## WC-type niobium(III) nitride, (10-10) surface
PBEsol results
surface energy γ: 2.9 J/m^2

## vanadia [P2_1/m]
r2SCAN+U+rVV10 results
modulus of rigidity (G): 29.5 GPa
Young's modulus: 74.7 GPa

## La2Pd2S5 [P4_2/m]
r2SCAN+rVV10 results
atomic volume: 22 A^3/atom

## Pt6Cu3H [Pmmn]
r²SCAN results
ρ_calc: 17.18 g/cm^3
E_compound − E_competing phases: 99 meV/atom
E_coh: 4.85 eV per atom
electronic density of states at the Fermi level N(EF): 0.87 per eV per atom

## NaCuZnTe2 [P3m1], (10-11) surface
r²SCAN results
remark: may be polar
surface energy γ: 0.2 J/m^2

## LaNi4Sn2 [I4/mcm]
r²SCAN results
ρ_calc: 8.66 g/cm^3
E_compound − E_competing phases: 8 meV/atom
E_coh: 4.56 eV per atom
electronic density of states at the Fermi level N(EF): 0.56 per eV per atom

## Y2Zr2N3 [R-3m]
r²SCAN results
E_f: -1.6 eV per atom

## Li7BiSe2 [I4/mmm]
r²SCAN results
net magnetic moment μ: 0.0 μ_B/atom

## Pt3Sn [I4/mmm]
r²SCAN results
E_f: -0.3 eV per atom
expt.: Pt3Sn (Pm-3m): formation enthalpy = -200 kJ/mol (give or take 0.022, at 298 K, by direct calorimetry)

## LiRh3O6 [Pnnm]
r²SCAN results
ρ_calc: 6.96 g/cm^3
E_compound − E_competing phases: 64 meV/atom
E_coh: 4.58 eV per atom
electronic density of states at the Fermi level N(EF): 0.29 per eV per atom

## CsSe3S3 [P1]
r2SCAN+rVV10 results
ρ_calc: 3.55 g/cm^3
E_compound − E_competing phases: 33 meV/atom
E_coh: 2.95 eV per atom

## hafnium digermanide [Pmmn], (112) surface
r²SCAN results
work function Φ: 4.3 eV

## BaRuGe [P4/nmm]
r2SCAN+rVV10 results
ρ_calc: 6.82 g/cm^3
E_compound − E_competing phases: 12 meV/atom
E_coh: 4.83 eV per atom
electronic density of states at the Fermi level N(EF): 0.41 per eV per atom

## Nd6C5O6 [P-1]
r²SCAN results
atomic volume: 16 A^3/atom

## Sc2Hf6N7 [Fm-3m]
LDA results
K0: 259 GPa

## Hf2W3Al [P-43m]
r²SCAN results
ρ_calc: 14.37 g/cm^3
E_coh: 6.91 eV per atom
electronic density of states at the Fermi level N(EF): 0.543 per eV per atom

## chalcopyrite zinc tin nitride, (112) surface
r²SCAN results
remark: may be polar
surface energy γ: 2.0 J/m^2

## ZrZnTl [P6_3/mmc]
r²SCAN results
E_f: -0.1 eV per atom

## Mg2GaPN4 [Pmn2_1], interstitial He atom
r²SCAN results
single-atom helium binding energy in the host: -1.37 eV
volume change on inserting one He atom: 3.2 Å³
total magnetic moment of the cell with one extra He atom relative to the pristine cell: 0.00 μB

## B3Se2S [C2/m]
HSE06 results
theoretical electronic band gap: 3.4 eV

## NaLa2FeO6 [P2_1/c], element: O, face: (1 0 1)
r2SCAN+U results
formation energy of a surface O vacancy: 0.57 eV

## Ti2GaAl4Ge [C2/m], (31-2) surface
r²SCAN results
surface energy γ: 1.4 J/m^2

## AgBe2AlTe4 [I-42m]
r2SCAN+rVV10 results
net magnetic moment μ: 0.0 μ_B/atom

## Tl2Cd7Te10 [C2]
r2SCAN+rVV10 results
theoretical electronic band gap: 0.6 eV